{"formula": "orthorhombic Co5Mo2Cr", "sg": "Cmmm, #65", "xc": "PBEsol+DMFT", "theoretical electronic band gap [eV]": 0.00}
{"formula": "Cd3S2Se", "sg": "Fdd2", "case": "(010) surface, 12.5 Å film", "xc": "DFT-HSE06", "theoretical electronic band gap [eV]": 2.31}
{"formula": "vacancy-ordered double perovskite cesium hexachlorotellurate(IV)", "case": "(111)-oriented surface, film thickness 18.1 Å", "measured": "bulk Cs2TeCl6 (Fm-3m): optical gap = 2.51 eV (powder, optical absorption edge)", "xc": "PBE0@PBE", "theoretical electronic band gap [eV]": 4.20}
{"formula": "monoclinic Hf2Se3(010) surface", "sg": "C2/c, #15", "case": "film thickness 22.3 Å", "xc": "v2-sregTM", "theoretical electronic band gap [eV]": 0.00}
{"formula": "GaSb", "sg": "I-4m2", "measured": "GaSb (sphalerite, F-43m): band gap = 0.68 eV (298 K)", "xc": "HSEsol", "theoretical electronic band gap [eV]": 0.00}
{"formula": "orthorhombic Rh5SrP2", "sg": "Immm, #71", "xc": "PBEsol+DMFT", "theoretical electronic band gap [eV]": 0.00}
{"formula": "hexagonal Pd2AsTe(11-20) surface", "sg": "P-6m2, #187", "case": "film thickness 6.0 Å", "xc": "DFT-HSE06", "theoretical electronic band gap [eV]": 0.00}
{"formula": "monoclinic CaOCl", "sg": "C2/m, #12", "case": "two-dimensional (2D) nanosheet, 3-layer", "xc": "HSE06+D3", "theoretical electronic band gap [eV]": 5.17}
{"formula": "monoclinic LaSb2 (lanthanum diantimonide)", "sg": "P21/c, #14", "case": "(010)-oriented surface, film thickness 14.5 Å", "measured": "bulk LaSb2 (Cmce): band gap = 0 eV (a metal, no gap)", "xc": "HISS", "theoretical electronic band gap [eV]": 0.00}
{"formula": "cubic Co6BSnPb", "sg": "F-43m, #216", "xc": "DFT (LDA)", "theoretical electronic band gap [eV]": 0.00}
{"formula": "monoclinic Zn4MgSe4S", "sg": "C2, #5", "xc": "r2SCAN0", "theoretical electronic band gap [eV]": 3.64}
{"formula": "orthorhombic Na5RbAs2(010) surface", "sg": "Immm, #71", "case": "film thickness 13.4 Å", "xc": "DFT-r2SCAN", "theoretical electronic band gap [eV]": 0.42}
{"formula": "BN", "sg": "F-43m", "measured": "band gap = 6.2 eV (zincblende, 298 K)", "xc": "DD-r2SCANH", "theoretical electronic band gap [eV]": 6.61}
{"formula": "tetragonal Ag2AuS2(101) surface", "sg": "I4/mmm, #139", "case": "film thickness 3.6 Å", "xc": "SCAN+rVV10", "theoretical electronic band gap [eV]": 0.00}
{"formula": "trigonal Ag3Pd2Mg4(10-10) surface", "sg": "P-3m1, #164", "case": "film thickness 11.7 Å", "xc": "AM05", "theoretical electronic band gap [eV]": 0.00}
{"formula": "hexagonal In3Cu2Y3(10-10) surface", "sg": "P-62m, #189", "case": "film thickness 6.5 Å", "xc": "DFT-PBEsol", "theoretical electronic band gap [eV]": 0.00}